First-principles data

ZrWO4 (space group F222)
functional: DFT-PBE
length of lattice vector a: 5.714 Å
b-axis length: 5.715 Å
cell length c: 9.576 Å
density: 7.200 g/cm3
mean nearest-neighbor separation: 2.034 Å
average distance from Zr to its 6 nearest neighbors: 2.122 Å

Al3PAs2 (space group P3m1)
functional: DFT-r2SCAN
length of lattice vector a: 3.967 Å
cell length c: 9.718 Å
density: 3.281 g/cm3
mean nearest-neighbor separation: 2.413 Å
minimum nearest-neighbour distance: 2.375 Å

sodium orthosilicate (space group P-1)
functional: DFT-PBEsol
length of lattice vector a: 5.587 Å
b-axis length: 5.589 Å
cell length c: 8.454 Å
density: 2.639 g/cm3
mean nearest-neighbor separation: 1.953 Å
average distance from Si to its 4 nearest neighbors: 1.667 Å
observed: a = 5.576 Å (on the paper's own axes), density 2.65 g/cm³

BiSbSe2Te (space group C2/m)
functional: PBE+D3(BJ)
length of lattice vector a: 19.36 Å
b-axis length: 4.167 Å
cell length c: 7.235 Å
density: 7.068 g/cm3
mean nearest-neighbor separation: 2.887 Å
angle between the a and c axes of the conventional cell: 97.07 deg